Computed values

BeSn2ZnTe4 [C2/m] | MS0 | calculated band gap 0.00 eV
ScAg3As2O8 [C2/m], (100) biaxial strain, ε = +1.6% | HSE06 hybrid DFT | calculated band gap 2.69 eV
ordered Co3Al2.5Ga1.5 [Pm], Pm ordering, 42% unlike pairs | HSE06 hybrid DFT (remark: doubtful: it includes the strain energy of another functional's geometry) | energy relative to the Pm order with 75% unlike pairs 3.725 meV/atom
MgAg6Al [P4/mmm] | GAM | lowest optical phonon at the zone centre (negative if imaginary) 45.97 cm⁻¹
Zr5TeS3 [Cm] | DFT (PBEsol) | volume 20.8 Å³ per atom
CsSbH [C2/m] | TASK | calculated band gap 1.61 eV
H4MnO2Cl2 [C2/m] | HSE06 hybrid DFT (remark: not the ground state) | net magnetic moment 0.56 μB per atom
TaSn2SSe5 [P3m1], (0001) biaxial strain, ε = -0.75% | SCAN | calculated band gap 0.00 eV
SrY2S3 [P-3m1], initial space group P-3m1, form 1 | r2SCAN meta-GGA | formation energy -2.33 eV per atom
Gd3AlO [P-4m2] | DFT (PBEsol) | net magnetic moment 0.00 μB per atom
Cd2Be3Te5 [I-4m2] | revTPSS | hole mass (harmonic mean over directions) 0.281 m_e
Cd4Hg3Se3Te4 [R3m] | r2SCAN meta-GGA | lattice constant a 4.523 Å | lattice constant c 77.35 Å | density 6.539 g/cm³ | mean distance to the nearest neighbour 2.742 Å
ilmenite-type ZnSnO3 | DFT (PBEsol) | calculated smallest direct gap 1.551 eV [experimental value: band gap 3.7 eV (powder, optical absorption)]
PdTe [F-43m] | r2SCAN meta-GGA | density 7.215 g/cm³ | mean distance to the nearest neighbour 2.596 Å | lattice constant a 5.995 Å | shortest distance from Pd to another atom 2.596 Å [experimental value: PdTe (kotulskite, nickeline type, P63/mmc): density 9.18 g/cm³]
SrIn2CdCl6 [R3] | DFT-LDA (remark: doubtful: it relaxed to a cell whose proportions differ from the given one's by over 8%) | hole mass (harmonic mean over directions) 2.934 m_e
TaIr3Mg2 [P4/mmm], under 5 GPa pressure | HSE06 hybrid DFT | calculated band gap 0.00 eV
NbRu5CuAl5 [I-4m2] | r2SCAN meta-GGA | bulk modulus 211 GPa
MgV2O5 [Cmcm] | r2SCAN meta-GGA | mean electron effective mass 2.71 electron masses
MoCuAl2 [P4/mmm], +2.4% biaxial (100) strain at constant perpendicular cell length | r2SCAN meta-GGA | reflectance at 589 nm 44.13 % | refractive index at 589 nm 3.152 | extinction coefficient at 589 nm 2.308 | refractive index at 193 nm 1.961 | extinction coefficient at 193 nm 2.470
CaSrPBr [R3m] | r2SCAN meta-GGA | volume 29.6 Å³ per atom
Ca2SrUO6 [R-3] | MACE-MPA-0 (machine-learned potential) | volume 16.2 Å³ per atom
YScInN3 [Imm2] | MS2 | volume 12.9 Å³ per atom
Zr3PtNiMnAl3 [P-6] | MACE-MPA-0 (machine-learned potential) | elastic constant C44 83.14 GPa | Poisson's ratio (Hill average) 0.331 | longitudinal speed of sound in a polycrystal 5.189 km/s | transverse speed of sound in a polycrystal 2.607 km/s | elastic Debye temperature 340.6 K
Sn7Se6Te [C2/m], cell parameters taken from Ge7Se6Te | r2SCAN meta-GGA | mean distance to the nearest neighbour 2.817 Å | mean distance from the Sn site to its 6 nearest neighbours 2.838 Å
Eu3Sn2Se2Te3 [C2/m], cell parameters taken from Cd3Sn2Se2Te3 | r2SCAN meta-GGA | calculated band gap 0.00 eV
MnFePt2Ni4 [Pmm2] | DFT (PBEsol) | density of states within about 0.2 eV of the Fermi level 0.857 states/eV per atom | spin polarisation near the Fermi level -17.98 % | largest spin moment on one atom 3.355 μB
CrNiSi [Pnma], two-up, two-down spin sequence | DFT-LDA (remark: doubtful: it includes the strain energy of another functional's geometry) | energy relative to the parallel start 20.91 meV per Cr atom
La2TiNiO6 [R-3] | HSE06 hybrid DFT | net magnetic moment 0.20 μB per atom
BiAt3 [R-3] | r²SCAN+D3(BJ) | formation energy -0.66 eV per atom
V3GaC [Pm-3m] | HSE06 hybrid DFT (remark: doubtful) | formation energy -0.52 eV per atom
Ti2Mn2Rh2AlGe [P-4m2] | HSE06 hybrid DFT | density of states within about 0.2 eV of the Fermi level 0.269 states/eV per atom | spin polarisation near the Fermi level -97.56 % | largest spin moment on one atom 0.965 μB
USiS [P4/nmm], (001) biaxial strain, ε = +2.4% | DFT-LDA | net magnetic moment 0.54 μB per atom